Calculations on ScGaP2 [P3m1] (at 6 GPa) with GGA-PBE yield a volume per atom of 21.9 Å³/atom. With SevenNet-l3i5 (machine-learned potential), we obtain for ordered AlAs<sub>0.5</sub>Sb<sub>0.5</sub> [R3m, #160] a frequency of the lowest Γ-point optical mode (negative values denote imaginary frequencies) of 43.58 cm⁻¹. With GGA-PBE, we obtain for W4MnSi [P4/mcc] a net magnetization of 0.14 Bohr magnetons per atom. Calculations on HfZrTi<sub>2</sub>O<sub>8</sub> [C222, #21] (under uniaxial strain of +2% in the [010] direction) with PET-OMat-S (machine-learned potential) yield a volume per atom of 13.1 Å³/atom. Calculations on WTiO<sub>4</sub> [Cmmm, #65] with RPBE yield a DOS near E<sub>F</sub> (about ±0.2 eV) of 0.630 states/eV per atom. With GGA-PBE, we obtain for TiMoCoNi [F-43m, #216] a theoretical electronic band gap of 0.00 eV. With GGA-PBE, we obtain for GaAl<sub>2</sub>Sb<sub>3</sub> [P3m1, #156] an elastic stiffness c33 of 96.94 GPa and an elastic stiffness c44 of 25.68 GPa. Calculations on In<sub>2</sub>Ga<sub>2</sub>AlN<sub>5</sub> [C222<sub>1</sub>, #20] with PBE+D3 yield an effective mass of electrons of 0.11 m0. With PBE+D3(BJ), we obtain for AgO<sub>4</sub>I [I-42m, #121] (ε<sub>biax</sub> = -2% in the (001) plane) (remark: without LO-TO splitting) a highest-frequency Γ mode without LO–TO splitting of 761 cm⁻¹. With HSE06@PBE, we obtain for MgSnN<sub>2</sub> [I-42d, #122] a theoretical electronic band gap of 1.97 eV. Experiment gives MgSnN2 (alloy, Fm-3m) a band gap of 2.3 eV. With MACE-MPA-0 (machine-learned potential), we obtain for HfMoN<sub>2</sub> [P-3m1, #164] a bulk modulus of 260 GPa. Calculations on Ba<sub>2</sub>CuO<sub>2</sub>Te [P4/mmm, #123] (under uniaxial strain of +1% in the [001] direction) with PET-OMat-S (machine-learned potential) yield a volume per atom of 23.0 Å³/atom. With PET-OMAD-S (machine-learned potential), we obtain for ScAlN2 [R-3m] an elastic stiffness c44 of 129.4 GPa, a polycrystalline Poisson's ratio ν (Hill average) of 0.232, a polycrystalline longitudinal sound velocity of 9.950 km s⁻¹, a transverse wave speed c<sub>T</sub> in a polycrystalline solid of 5.881 km s⁻¹ and a Debye temperature derived from elastic moduli of 908.6 K. Calculations on GaAlP2 [P-4m2] (+2.4% biaxial strain in the (110) plane, other dimensions held) with GGA-PBEsol yield a static ε<sub>r</sub> of 12.1. With GGA-PBEsol, we obtain for AuCu3In4 [P3m1] a DOS near E<sub>F</sub> (about ±0.2 eV) of 0.357 states/eV per atom. With GGA-PBEsol, we obtain for Nb<sub>7</sub>MoN<sub>8</sub> [Pmm2, #25] (ε<sub>biax</sub> = +1.6% in the (010) plane) a DOS near E<sub>F</sub> (about ±0.4 eV) of 0.255 states/eV per atom, an elastic strain energy of 11.47 meV/atom and an average in-plane normal stress (+ tensile, − compressive) of 10.98 GPa. With r2SCAN+D3(BJ), we obtain for B1 MgSe a heat of formation of -1.50 eV/atom. In experiments on MgSe (Fm-3m), the formation enthalpy is -272.3 kJ/mol (rocksalt, 298 K). With GGA-PBEsol, we obtain for MnFePtNi [Pmmm] (+2% biaxial strain in the (100) plane, other dimensions held) (remark: not the ground state) a mean nearest-neighbour distance of 2.591 Å, a minimum first-shell coordination distance d<sub>min</sub> of Fe of 2.591 Å and a longest Fe bond length in the first coordination shell of 2.633 Å. With r2SCAN+D3(BJ)-ATM, we obtain for HfSi<sub>3</sub>O<sub>8</sub> [P2/m, #10] a bulk modulus of 290 GPa. Calculations on K<sub>5</sub>AgSe<sub>3</sub> [P-62m, #189] (ε<sub>biax</sub> = +0.75% in the (0001) plane) with HSE06@PBE yield a theoretical electronic band gap of 1.89 eV. Calculations on ordered AlAs<sub>0.5</sub>P<sub>0.5</sub> [R3m, #160] with GGA-PBEsol yield a static ε<sub>r</sub> of 11.0. Calculations on LuPd<sub>2</sub>Si<sub>2</sub> [I4/mmm, #139] with GGA-PBEsol yield a volume per atom of 16.3 Å³/atom. Calculations on CaPbF<sub>4</sub> [P4/mmm, #123] with PET-MAD-S 1.6 (machine-learned potential) (remark: without LO-TO splitting) yield a highest-frequency Γ mode without LO–TO splitting of 359 cm⁻¹. With GGA-PBE, we obtain for body-centered cubic W an elastic stiffness c44 of 146.3 GPa, a polycrystalline Poisson's ratio ν (Hill average) of 0.287, a polycrystalline longitudinal sound velocity of 5.169 km s⁻¹, a transverse wave speed c<sub>T</sub> in a polycrystalline solid of 2.822 km s⁻¹ and a Debye temperature derived from elastic moduli of 371.8 K. In the lab, W (Im-3m) shows a C44 of 160.8 GPa (295 K, ultrasonic interferometry), a Poisson's ratio of 0.28 (bulk), a longitudinal speed of sound of 5.183 km/s, a transverse speed of sound of 2887 m/s (293 K, annealed) and a Debye temperature of 310 K (bcc, mean value). Calculations on Ti<sub>4</sub>Al<sub>2</sub>CN [P-3m1, #164] with SevenNet-l3i5 (machine-learned potential) yield a heat of formation of -0.99 eV/atom. Calculations on PbSnSSe [Pm] (-3% biaxial strain in the (001) plane) with rev-vdW-DF2 yield a volume per atom of 25.7 Å³/atom. With GGA-PBE, we obtain for Lu<sub>3</sub>ScS<sub>4</sub> [Pm-3m, #221] (remark: doubtful) a DOS near E<sub>F</sub> (about ±0.2 eV) of 0.433 states/eV per atom. With GGA-PBEsol, we obtain for LaVO<sub>3</sub> [R-3c, #167] a net magnetization of 0.40 Bohr magnetons per atom. With GGA-PBEsol, we obtain for zincblende GaN (+3% biaxial strain parallel to (001), zero out-of-plane strain) an elastic strain energy of 24.98 meV/atom and an average in-plane normal stress (+ tensile, − compressive) of 11.00 GPa. Calculations on ordered Si<sub>0.5</sub>Ge<sub>0.5</sub> [P6<sub>3</sub>/mmc, #194] with AM05 (remark: doubtful: it includes the strain energy of another functional's geometry) yield a ΔE (vs. Cm phase) of 258.8 meV/atom. Calculations on cubic double perovskite Ba<sub>2</sub>MgWO<sub>6</sub> with HSE yield a theoretical electronic band gap of 4.14 eV. Calculations on NaScO2 [I41/amd] (at 4.5 GPa) with GGA-PBEsol (remark: doubtful) yield a static ε<sub>r</sub> of 28.5.